Simulation summary

crystal, symmetry, system, functional, remark, result, expt.
Ba2TiSnO6, P4/mmm, -0.5% biaxial strain in the (001) plane, PBE, -, volume 13.8 Å³ per atom, -
SiGe, "P2_1/m, No. 11", -, r2SCAN, -, lowest optical phonon at the zone centre (negative if imaginary) 89.54 cm⁻¹, -
Zr2CN, "P4/mmm, No. 123", biaxially strained by +1.2% in the (001) plane, PBE, -, strain normal to the (001) plane -0.516 %, -
rock salt cadmium sulfide, "Fm-3m, No. 225", -, PBE, without LO-TO splitting, highest zone-center phonon 120 cm⁻¹, "CdS (F-43m): highest zone-centre phonon = 246 cm⁻¹ (film, 4.1 nm, 100 K, in situ resonant Raman)"
CsBa2PI2, "P-6m2, No. 187", -, B3LYP, -, computed smallest direct gap 2.387 eV, -
Cs2TlBiBr6, "Fm-3m, No. 225", biaxially strained by -0.75% in the (001) plane, PET-OMat-S (machine-learned potential), -, volume 43.8 Å³ per atom, -
SiGe11, "P3m1, No. 156", +0.75% axial strain in the [11-20] direction, PBE, -, mean transverse strain -0.124 %, -
Cr2GaAs, "P2_1, No. 4", -, PET-OMat-S (machine-learned potential), without LO-TO splitting, highest zone-center phonon 294 cm⁻¹, -
CsSnClI2, "Pmmm, No. 47", biaxially strained by +1% in the (001) plane, optB88-vdW, -, computed smallest direct gap 1.800 eV, -
YSc2AlN4, "I-4m2, No. 119", -0.75% axial strain in the [100] direction, PBE, -, "energy relative to the unstrained cell 0.640 meV/atom; uniaxial stress, positive in tension -2.219 GPa", -
anti-CdI2-type silver oxide, -, +2% axial strain in the [11-20] direction, PBE+D4, -, "density of states at the Fermi level 0.662 states/eV per atom; mean Fermi velocity 3.697 10⁵ m/s; energy relative to the unstrained cell 0.753 meV/atom; uniaxial stress, positive in tension 0.887 GPa", -
SnGeSi2O8, "P1, No. 1", "uniaxially strained by +1.5% along [001], zero transverse strain", PBE, doubtful, hole mass (harmonic mean over directions) 6.217 m_e, -